neodymium scandium oxide NdScO₃ in P6₃cm | PBE0 (remark: 4f levels left out) | band gap by PBE0: 5.67 eV [experiment: NdScO3 (Pnma): band gap = 5.52 eV (film, ellipsometry)]
Hf2CuGe4 in Cmcm, (101) surface | LDA | work function: 4.49 eV